Calculated properties

* AsGe₂V in R3m: rev-vdW-DF2 electronic density of states near the Fermi level (within about 0.2 eV) 0.640 states/eV per atom, average vF 2.758 10⁵ m/s
* SSeW in R3m, 2D sheet, 1-layer slab: DFT-LDA (remark: doubtful) ionisation energy 5.46 eV
* ordered In₀.₅Ga₀.₅Se in P6₃mc, 2D sheet, N = 3 layers: PET-MAD-S 1.6+D3(BJ) (machine-learned potential) cleavage energy Ecl 0.30 J/m2
* AlIr in P3m1, substitutional cadmium impurity at the aluminum site (Cd_Al) (site 2 of 4), doped at 1 in 16, biaxially strained by -3% in the (0001) plane: PET-OMat-S (machine-learned potential) substitution energy 2.35 eV
* α′-Ga₂S₃ in Cc, (010) face, t_film = 6.4 Å: DFT (PBE) calculated minimum direct energy gap 2.081 eV [experimental value: bulk Ga2S3 (monoclinic, Cc): band gap = 3.05 eV (single crystal, 300 K, thermoreflectance)]
* BiCuOSe in P4/nmm: r2SCAN meta-GGA formation enthalpy -0.74 eV atom⁻¹
* TiHfCN in P4/mmm, (110) surface, 4.4 Å film: PET-MAD-S 1.6 (machine-learned potential) E_surf 1.82 J/m2
* BiSbSnTe₄, neutral tellurium vacancy (V_Te) (next to 3 Sb and 3 Sn) in a sheet, simulation box of 28 atoms: PBE+D3 E_vac − E_CBM 4.07 eV
* GeMgN₂ in P3m1: SevenNet-l3i5+D3(BJ) (machine-learned potential) mean atomic volume 12.0 Å^3/atom
* diamond cubic Si in Fd3̄m, (110) face, 3.8-Å-thick slab passivated with hydrogen: HSE06@PBE E_vac − E_CBM 2.65 eV
* AuCuSn8 in C222: r2SCAN meta-GGA (remark: doubtful: it includes the strain energy of another functional's geometry) formation enthalpy 0.08 eV atom⁻¹
* CdHgMg₄S₈Zn₂ in Cm: DFT (PBEsol) calculated density 3.718 g/cm^3, average nearest-neighbor distance ⟨dNN⟩ 2.393 Å, unit cell dimension a 13.75 Å, b-axis lattice constant 7.946 Å, cell parameter along the c axis 7.942 Å, lattice angle β of the conventional cell 124.8 deg
* AgBiCl₂O in Cmcm, 2D sheet, N = 2 layers: DFT-LDA (remark: doubtful: the cells may differ in a second way, such as a distortion that only some of them made, so their differences needn't come from the stated change) ionisation energy 4.87 eV
* AgCuO in Cmme, neutral Cu-on-Ag antisite, 24-atom cell: DFT (PBE) calculated widest gap in the density of states around EF 0.265 eV, calculated energy gap between occupied and unoccupied states 0.265 eV
* SnGeN2 in Ima2, (010) surface, 11.7 Å film: HSE06@PBE ionisation energy 4.80 eV
* ordered Ta₀.₅Nb₀.₅C in P4/mmm: r2SCAN meta-GGA (remark: doubtful) electronic density of states near the Fermi level (within about 0.4 eV) 0.324 states/eV per atom
* PtSn4 in Ccce, (001) surface, 6.4 Å film: DFT (PBEsol) (remark: doubtful) electronic density of states near the Fermi level (within about 0.2 eV) 0.493 states/eV per atom
* Cl₁₂FeRb₄Sb in P4/mmm: DFT (PBEsol) electronic density of states near the Fermi level (within about 0.4 eV) 0.198 states/eV per atom, spin polarization near EF 42.70 %, highest spin magnetic moment among all atomic sites 3.931 μ_B
* Hf2ZrC3 in P-3m1, (10-10) surface, 5.7 Å film: DFT (PBE) electron work function 4.01 eV
* Ge₆Si₅Ta in P4̄m2, neutral antisite silicon on the germanium sublattice (Si_Ge) (site 1 of 3), simulation box of 24 atoms: DFT (PBEsol) electronic density of states near the Fermi level (within about 0.4 eV) 0.332 states/eV per atom
* rosiaite-type O₆PbSb₂: DFT (PBE) static dielectric constant 17.5
* GeHfO₈TiZr in P2: DFT (PBEsol) calculated density 5.753 g/cm^3, average nearest-neighbor distance ⟨dNN⟩ 1.928 Å, unit cell dimension a 5.427 Å, b-axis lattice constant 5.445 Å, cell parameter along the c axis 5.724 Å, lattice angle β of the conventional cell 117.8 deg
* TiMoC in P3m1, (11-20) surface, 4.5 Å film: DFT (PBEsol) E_surf 3.24 J/m2
* NiPdPt₂ in Pmmm, (110) face, t_film = 4.5 Å: DFT (PBE) E_surf 1.52 J/m2